DFT-PBEsol run on InAu2Fe (space group Pmmm), +3% uniaxial strain along [100] finished: cell volume per atom = 17 Å3/atom
DFT-PBEsol run on Pd8PtMg3 (space group R-3m) finished: cell volume per atom = 17 Å3/atom
r2SCAN+rVV10+SOC run on C10H14O4Pd (space group P-1) finished: cell volume per atom = 9 Å3/atom
DFT-r2SCAN run on Cu6Ir (space group R-3m) finished: cell volume per atom = 12 Å3/atom
DFT-r2SCAN run on Sn2CuPd2Au (space group P3m1), +1% uniaxial strain along [1-100] finished: cell volume per atom = 17 Å3/atom
DFT-PBEsol run on Cu9Ag2ZnNi3 (space group Cm) finished: cell volume per atom = 12 Å3/atom
DFT-r2SCAN run on SnCdPb2Te4 (space group I4/mmm) finished: cell volume per atom = 33 Å3/atom
DFT-r2SCAN run on Zr4MgN5 (space group Immm), -1.5% biaxial strain in the (001) plane finished: cell volume per atom = 12 Å3/atom
PET-MAD-S 1.6 (machine-learned potential) run on Ga2PtSrSi (space group I4mm), at 2.5 GPa finished: cell volume per atom = 19 Å3/atom
DFT-r2SCAN run on Mn2BiF9 (space group P-3m1) finished: cell volume per atom = 17 Å3/atom
PET-OMat-S+D3(BJ) (machine-learned potential) run on Nb13LiO33 (space group C2/m) finished: cell volume per atom = 15 Å3/atom
DFT-r2SCAN run on Pb2Sn2MgS5 (space group R3m), at 8 GPa finished: cell volume per atom = 22 Å3/atom
MS-B86bl run on PtPbO4 (space group P2/m) finished: cell volume per atom = 13 Å3/atom
PET-OMat-S (machine-learned potential) run on Mg2PdAl (space group P63/mmc) finished: cell volume per atom = 18 Å3/atom
DFT (LDA) run on antiperovskite Li3SeH, +1% biaxial strain in the (111) plane finished: cell volume per atom = 12 Å3/atom
BLYP run on γ-MnS, at 1.5 GPa (remark: not the ground state) finished: cell volume per atom = 23 Å3/atom [observed: MnS (F-43m) at ambient pressure: volume = 21.95 Å³/atom (diffraction)]
SevenNet-l3i5 (machine-learned potential) run on monoclinic BaBiO3 (space group C2/m) finished: cell volume per atom = 17 Å3/atom [observed: volume = 16.51 Å³/atom (diffraction)]
DFT-PBEsol run on MnSmGe (space group P4/nmm) finished: cell volume per atom = 19 Å3/atom
DFT-HSE06 run on CoAgPtNiAl4 (space group Pmmm) (remark: doubtful: it relaxed to a cell whose proportions differ from the given one's by over 8%) finished: cell volume per atom = 14 Å3/atom
DFT-r2SCAN run on MnCu2Ga (space group Fm-3m), started as I4/mmm finished: cell volume per atom = 13 Å3/atom
r2SCAN+rVV10 run on NbTaTi10 (space group C2/m), +2.4% biaxial strain in the (001) plane finished: cell volume per atom = 17 Å3/atom
DFT-HSE06 run on GeSeS (space group P4/mbm) finished: cell volume per atom = 21 Å3/atom
SevenNet-l3i5 (machine-learned potential) run on Rh2Pt7 (space group Fmmm) finished: cell volume per atom = 15 Å3/atom
rev-vdW-DF2 run on Ge3NO4F3 (space group R3) finished: cell volume per atom = 17 Å3/atom
rVV10 run on TaZrSTe3 (space group P3m1), +1.5% biaxial strain in the (0001) plane finished: cell volume per atom = 28 Å3/atom
AM05 run on La2Li2HfZrPt4 (space group C222) finished: cell volume per atom = 20 Å3/atom
DFT (LDA) run on Hg3Cd2Te5 (space group I-4m2) finished: cell volume per atom = 33 Å3/atom
MACE-MPA-0 (machine-learned potential) run on Hf3Co2Pt2Si5 (space group Pmm2) finished: cell volume per atom = 17 Å3/atom
DFT-PBEsol run on Cu5Ag2 (space group I4/mmm), started as I4/mmm finished: cell volume per atom = 13 Å3/atom
DFT-r2SCAN run on Ag4SiGeS6 (space group P1) finished: cell volume per atom = 22 Å3/atom
DFT-HSE06 run on Sr5PbSe6 (space group P-31m) finished: cell volume per atom = 31 Å3/atom
r2SCAN+D3(BJ) run on TiZrTe4 (space group P2/m), -2.4% biaxial strain in the (100) plane finished: cell volume per atom = 28 Å3/atom